[HSE03] 1T-HfSe2 [P-3m1]: calculated min. direct gap = 2.034 eV; vs measured: smallest direct gap 2.02 eV (1T, reflectivity)
[DFT (PBE)] orthorhombic NaLiCu2Se2 (sodium lithium copper selenide) [Immm], +2% biaxial strain in the (001) plane, other dimensions held: calculated min. direct gap = 0.921 eV
[GLLB-SC] AlBN2 [Pmm2], at 1 GPa: calculated min. direct gap = 4.603 eV
[DFT (PBEsol)] Sc3Al2N5 [R-3m], -1.2% biaxial strain in the (0001) plane: calculated min. direct gap = 1.345 eV
[HSE06 hybrid DFT] InBCO, sheet: calculated min. direct gap = 2.018 eV
[DFT (PBE)] monoclinic Y3InGa3AlN8 [Pm], +2% uniaxial strain along [001]: calculated min. direct gap = 1.603 eV
[HSE06@PBE] monoclinic In2GaAl3N6 (indium gallium aluminum nitride) [Cm], +1.5% shear strain between [100] and [010]: calculated min. direct gap = 2.814 eV
[DFT (PBE)] W2MoS5Se, sheet: calculated min. direct gap = 1.681 eV
[PBE0@PBE] rutile SnO2 [P4_2/mnm], +1% biaxial strain in the (001) plane: calculated min. direct gap = 3.441 eV; vs measured: unstrained SnO2 (rutile, P42/mnm): band gap 3.59 eV (direct forbidden)
[HSEsol] α-Zn3P2 [P4_2/nmc]: calculated min. direct gap = 1.065 eV; vs measured: band gap 1.5 eV (300 K, direct)
[HSE06 hybrid DFT] tetragonal Hf2SnSiO8 [I-4m2]: calculated min. direct gap = 5.315 eV
[B3LYP] orthorhombic perovskite ScAlO3, +2.4% biaxial strain in the (001) plane: calculated min. direct gap = 6.758 eV
[r2SCANh] trigonal Ga2AlN3 (gallium aluminum nitride) [P3m1], P3m1 order with 17% unlike pairs: calculated min. direct gap = 3.571 eV; vs measured: Ga2AlN3 (alloy, P63mc): band gap 4.09 eV (film, photoluminescence peak)
[GW (G₀W₀@PBE)] 2H-SiC [P63mc], +1.2% uniaxial strain along [1-100]: calculated min. direct gap = 4.887 eV; vs measured: unstrained SiC (3C, F-43m): smallest direct gap 6.0 eV (298 K)
[r2SCAN+rVV10] orthorhombic RbVCrO6 (rubidium vanadium chromium oxide) [Imma]: calculated min. direct gap = 1.097 eV
[revPBE] InGaSSe, sheet, +4.8% uniaxial strain in its plane, at right angles to a shortest lattice vector, other dimensions held: calculated min. direct gap = 1.274 eV